Simulation summary

MnGa2S2Se2 in P1
functional: HSE06
a: 5.617 Å
cell length b: 5.649 Å
unit cell dimension c: 6.557 Å
theoretical density: 4.124 g/cc
mean nearest-neighbour (NN) spacing: 2.349 Å

intermetallic MgYAuAg in F-43m
functional: r2SCAN
a: 6.916 Å
theoretical density: 8.395 g/cc
mean nearest-neighbour (NN) spacing: 2.995 Å

Lu2S2Te in Immm
functional: r2SCAN
a: 4.079 Å
cell length b: 5.255 Å
unit cell dimension c: 13.14 Å
theoretical density: 6.388 g/cc
mean nearest-neighbour (NN) spacing: 2.731 Å
mean nearest-neighbour (NN) distance of tellurium for a coordination number of 4: 3.003 Å

ordered GaP0.25As0.75 in R3m
functional: r2SCAN
a: 3.968 Å
unit cell dimension c: 38.90 Å
theoretical density: 5.021 g/cc
mean nearest-neighbour (NN) spacing: 2.416 Å

intermetallic MgPtNiZn in I-4m2
functional: r2SCAN
a: 3.989 Å
unit cell dimension c: 6.878 Å
theoretical density: 10.42 g/cc
mean nearest-neighbour (NN) spacing: 2.633 Å

Sr4SbPBr2 in I-4m2
functional: r2SCAN
a: 6.382 Å
unit cell dimension c: 13.46 Å
theoretical density: 4.018 g/cc
mean nearest-neighbour (NN) spacing: 3.112 Å
shortest Br nearest-neighbour distance: 3.193 Å
largest Br–ligand distance in the first coordination shell: 3.491 Å

ordered ScAl0.25Ga0.75 in Cm, at 20 GPa
functional: r2SCAN
a: 6.484 Å
cell length b: 7.952 Å
unit cell dimension c: 5.340 Å
theoretical density: 5.249 g/cc
mean nearest-neighbour (NN) spacing: 2.599 Å
shortest Al nearest-neighbour distance: 2.502 Å

indium selenide (InSe) in C2/m
functional: r2SCAN+D3(BJ)
a: 6.979 Å
cell length b: 4.030 Å
unit cell dimension c: 8.763 Å
theoretical density: 5.417 g/cc
mean nearest-neighbour (NN) spacing: 2.645 Å
mean nearest-neighbour (NN) distance of selenium for a coordination number of 3: 2.645 Å
experiment: InSe (phase not stated): density 5.55 g/cm³

BrCl in Cmcm, -0.5% biaxial strain in the (100) plane
functional: HSE06+D3
a: 6.986 Å
cell length b: 4.899 Å
unit cell dimension c: 7.605 Å
theoretical density: 2.944 g/cc
mean nearest-neighbour (NN) spacing: 2.371 Å
shortest Cl nearest-neighbour distance: 2.371 Å

ordered Cd0.75Hg0.25S0.25Te0.75 in P3m1, -1.5% uniaxial strain along [11-20]
functional: r2SCAN
a: 4.531 Å
unit cell dimension c: 14.82 Å
theoretical density: 6.073 g/cc
mean nearest-neighbour (NN) spacing: 2.722 Å
shortest Hg nearest-neighbour distance: 2.809 Å
largest Hg–ligand distance in the first coordination shell: 2.828 Å

zirconium telluride (ZrTe) in P4/nmm, +2.4% biaxial strain in the (001) plane
functional: r2SCAN+D3(BJ)
a: 3.867 Å
theoretical density: 7.066 g/cc
mean nearest-neighbour (NN) spacing: 2.969 Å
shortest Zr nearest-neighbour distance: 2.969 Å
largest Zr–ligand distance in the first coordination shell: 3.302 Å
(001) out-of-plane strain: -2.344 %

lanthanum copper indium oxide (LaCu2InO4) in P-3m1, +1.5% biaxial strain in the (0001) plane
functional: HSE06
a: 3.650 Å
unit cell dimension c: 11.32 Å
theoretical density: 5.653 g/cc
mean nearest-neighbour (NN) spacing: 1.947 Å
shortest Cu nearest-neighbour distance: 1.812 Å
largest Cu–ligand distance in the first coordination shell: 1.822 Å

ordered W0.5Mo0.5Si0.5Ge1.5 in Cm, +0.5% uniaxial strain along [100]
functional: r2SCAN
a: 8.781 Å
cell length b: 3.288 Å
unit cell dimension c: 6.593 Å
theoretical density: 9.915 g/cc
mean nearest-neighbour (NN) spacing: 2.638 Å
shortest Ge nearest-neighbour distance: 2.617 Å

titanium vanadium molybdenum nitride (Ti2VMoN2) in Imm2
functional: r2SCAN
a: 4.026 Å
cell length b: 4.245 Å
unit cell dimension c: 8.344 Å
theoretical density: 6.304 g/cc
mean nearest-neighbour (NN) spacing: 2.002 Å
shortest Ti nearest-neighbour distance: 2.010 Å

ordered Mg0.5Cd0.5GeAs2 in I-4, at 2 GPa
functional: HSE06
a: 5.920 Å
unit cell dimension c: 11.07 Å
theoretical density: 4.981 g/cc
mean nearest-neighbour (NN) spacing: 2.465 Å
shortest As nearest-neighbour distance: 2.418 Å
largest As–ligand distance in the first coordination shell: 2.629 Å

RbZn2BO3Cl2 in R32
functional: r2SCAN
a: 4.972 Å
unit cell dimension c: 27.38 Å
theoretical density: 2.940 g/cc
mean nearest-neighbour (NN) spacing: 1.910 Å
shortest O nearest-neighbour distance: 1.374 Å
largest O–ligand distance in the first coordination shell: 1.374 Å
experiment: a = 4.961, c = 27.221 Å (single crystal, 293 K, single-crystal X-ray diffraction)

indium gallium telluride (In2GaTe3) in P-3m1
functional: r2SCAN
a: 4.321 Å
unit cell dimension c: 10.64 Å
theoretical density: 6.586 g/cc
mean nearest-neighbour (NN) spacing: 3.047 Å
shortest In nearest-neighbour distance: 3.050 Å
largest In–ligand distance in the first coordination shell: 3.107 Å

Ba4AsSe2I in P2/m
functional: HSE06
a: 8.239 Å
cell length b: 4.785 Å
unit cell dimension c: 8.324 Å
theoretical density: 4.857 g/cc
mean nearest-neighbour (NN) spacing: 3.309 Å
lattice angle β of the conventional cell: 108.7 deg

magnetite (Fe3O4) in Fd-3m, at 10 GPa
functional: r2SCAN
a: 8.323 Å
theoretical density: 5.334 g/cc
mean nearest-neighbour (NN) spacing: 1.931 Å
shortest O nearest-neighbour distance: 1.891 Å
largest O–ligand distance in the first coordination shell: 2.031 Å
volumetric change: -4.455 %
experiment: Fe3O4 (cubic, Fd-3m) at ambient pressure: density 5.17 g/cm³ (298 K); Fe3O4 (magnetite, Fd-3m) at ambient pressure: a = 8.391 Å

GaAlSb2 in R3m, at 2 GPa
functional: r2SCAN
a: 4.308 Å
unit cell dimension c: 21.09 Å
theoretical density: 5.000 g/cc
mean nearest-neighbour (NN) spacing: 2.633 Å
shortest Sb nearest-neighbour distance: 2.630 Å
largest Sb–ligand distance in the first coordination shell: 2.648 Å

lutetium cobalt germanide (LuCo2Ge2) in Fmmm
functional: r2SCAN
a: 5.482 Å
cell length b: 5.483 Å
unit cell dimension c: 9.995 Å
theoretical density: 9.687 g/cc
mean nearest-neighbour (NN) spacing: 2.444 Å
mean nearest-neighbour (NN) distance of lutetium for a coordination number of 16: 3.089 Å

ZrS2 in C2/m
functional: r2SCAN
a: 18.90 Å
cell length b: 3.714 Å
unit cell dimension c: 5.951 Å
theoretical density: 3.705 g/cc
mean nearest-neighbour (NN) spacing: 2.541 Å
lattice angle β of the conventional cell: 90.73 deg
experiment: ZrS2 (hexagonal, P-3m1): density 3.82 g/cm³ (theoretical density)

CsAcTeSe in R3m
functional: r2SCAN
a: 4.737 Å
unit cell dimension c: 26.43 Å
theoretical density: 5.495 g/cc
mean nearest-neighbour (NN) spacing: 3.352 Å

intermetallic FePd7 in Fm-3m
functional: r2SCAN
a: 7.775 Å
theoretical density: 11.31 g/cc
mean nearest-neighbour (NN) spacing: 2.749 Å